Simulation summary

| formula | symmetry | system | functional | remark | result | experimental value |
|---|---|---|---|---|---|---|
| F6 Fe1 V1 | Fm3̄m, #225 | - | PBEsol | not the ground state | E_form -2.5 eV per atom | - |
| Ir1 Rh3 | Pm3̄m, #221 | -3% uniaxial strain parallel to [001] | PBEsol | - | frequency of the lowest Γ-point optical mode (negative values denote imaginary frequencies) 152.3 1/cm | - |
| Hg1 Mg2 Se6 Zn3 | P3m1, #156 | in the Mg₂HgZn₃S₆ lattice | HSE06 | - | calculated E_g^dir 1.844 eV | - |
| Ge1 Na1 Sb1 | R3m, #160 | - | r2SCAN | - | E_form -0.3 eV per atom | - |
| Ca4 Cl1 H1 N2 | R3̄m, #166 | - | r2SCAN | without LO-TO splitting | top zone-centre optical mode 834 1/cm | - |
| Cl6 Rb1 Re1 | R3̄, #148 | - | PBEsol | - | frequency of the lowest Γ-point optical mode (negative values denote imaginary frequencies) 40.79 1/cm | - |
| Hf1 O4 Si1 | I4₁/amd, #141 | +1% uniaxial strain parallel to [001] | B3PW91 | - | calculated electronic band gap 7.4 eV | unstrained Hf1 O4 Si1 (amorphous): band gap = 6.0 eV |
| Ag1 Hf4 Pd1 | Cmmm, #65 | - | HSE06 | - | E_form -0.3 eV per atom | - |
| Ba3SrSi2S8 | C2 | - | PBEsol | without LO-TO splitting | top zone-centre optical mode 519 1/cm | - |
| Mo2Ag2Cu | I4mm | +2.4% uniaxial strain along [001] | r2SCAN | without LO-TO splitting | top zone-centre optical mode 213 1/cm | - |
| Rh2AuZn3 | Cmmm | - | r2SCAN | - | mean atomic volume 14 Å³ per atom | - |
| Hf2 Pt2 S2 Se1 Te5 | Cm, #8 | - | HSE06 | doubtful: it relaxed to a cell whose proportions differ from the given one's by over 8% | mean atomic volume 28 Å³ per atom | - |
| Au3 Ba2 Pb1 | Pmm2, #25 | - | PET-MAD-S 1.6 (machine-learned potential) | - | E_form -0.7 eV per atom | - |
| ordered RhZn₀.₅Mg₀.₅ | P4/mmm, #123 | - | PBEsol | - | E_form -0.4 eV per atom | - |
| Ag3 Au1 Cs6 I2 | I4mm, #107 | - | r2SCAN | - | mean atomic volume 45 Å³ per atom | - |
| Ga2 N1 Sc6 | Fm3̄m, #225 | - | SCAN | doubtful: it includes the strain energy of another functional's geometry | E_form -0.9 eV per atom | - |
| zinc blende GaN | - | (001)-plane biaxial strain: -2.4% | r2SCAN | - | mean atomic volume 11 Å³ per atom | unstrained GaN (P63mc): volume = 11.52 Å³/atom (diffraction) |
| InSbO4 | I-4 | - | DD-r²SCANH | - | calculated electronic band gap 6.1 eV | - |
| foordite (SnNb₂O₆) | - | (001)-plane biaxial strain: -1.5% | HSE06 | - | calculated E_g^dir 2.571 eV | - |
| Al2 Ga1 N4 Sc1 | R3m, #160 | - | PET-OMAD-S+D3(BJ) (machine-learned potential) | without LO-TO splitting | top zone-centre optical mode 777 1/cm | - |
| ordered Mg₀.₅Hg₀.₅O | R3̄m, #166 | - | PBEsol+D3(BJ) | - | E_form -1.7 eV per atom | - |
| CuAu2In | P4/mmm | - | MGGAC | - | calculated electronic band gap 0.0 eV | - |
| C4 Cu1 Ga1 N4 | P4̄3m, #215 | +1.5% uniaxial strain parallel to [111] | r2SCAN | - | elastic strain energy 0.226 meV per atom; tension-positive uniaxial stress 0.250 GPa | - |
| MgIn2S4 | P-42m | - | r²SCAN+D3(BJ) | - | E_form -1.1 eV per atom | - |